| Formula | Symmetry | System | Theory | Remark | Calculated band gap [eV] | experiment |
|---|---|---|---|---|---|---|
| ordered Ba$_{0.5}$Sr$_{0.5}$Hf$_{0.5}$Ti$_{0.5}$O$_3$ | Pmmm, no. 47 | -3% uniaxial strain along [001], other dimensions held | AM05+U | - | 2.5 | - |
| LuAlO$_3$ | C2/m, no. 12 | on the lattice of InAlO3 | PBEsol | - | 4.1 | - |
| LaZrBr$_2$ | - | nanosheet, +1.2% biaxial strain in its plane | LDA | - | 0.0 | - |
| NiPd2In | F-43m | at 6 GPa | PBE+D2 | - | 0.0 | - |
| 1T-HfS$_2$ | - | -1.5% biaxial strain in the (0001) plane | PBE | - | 0.7 | HfS2 (P-3m1): band gap = 2.06 eV (an indirect gap, at 20 K, by optical transmittance and thermoreflectance, on a single crystal) |
| AuBiS2 | P3m1 | - | HSEsol | - | 0.0 | - |
| SrTiO$_3$ | R3m, no. 160 | - | PBEsol | - | 2.0 | SrTiO3 (cubic perovskite, Pm-3m): band gap = 3.3 eV (indirect, approximate) |
| GaAlPSb | R3m | +3% biaxial strain in the (10-10) plane | r2SCAN | - | 0.2 | - |
| ordered Mg$_{0.25}$Zn$_{0.75}$S$_{0.5}$Se$_{0.5}$ | P3m1, no. 156 | -2.25% uniaxial strain along [0001], other dimensions held | HSE06 | - | 2.7 | - |
| ScAl$_3$O$_6$ | P$\bar{3}$m1, no. 164 | -3% biaxial strain in the (0001) plane | GW (G0W0@PBE) | - | 6.8 | - |
| Sb$_2$Te$_3$ | - | nanosheet, +1% biaxial strain in its plane | HSE06@PBE | doubtful: the step to a band edge, which was taken from another method's bands, may not hold here | 1.0 | - |
| CdSnO3 | R32 | on the lattice of ZnSnO3 | PBEsol | - | 0.9 | unstrained CdSnO3 (Pnma): band gap = 3.0 eV (powder) |
| TaWS4 | P-6m2 | -1% biaxial strain in the (0001) plane | optB88-vdW | - | 0.0 | - |
| MgO | - | nanosheet | HSE03 | - | 4.0 | - |
| CdZnGeO$_4$ | Imma, no. 74 | - | WC | - | 0.5 | - |
| EuFe2As2 | I4/mmm | - | PBE | - | 0.0 | band gap = 0 eV (tetragonal ThCr2Si2-type, metallic, no gap) |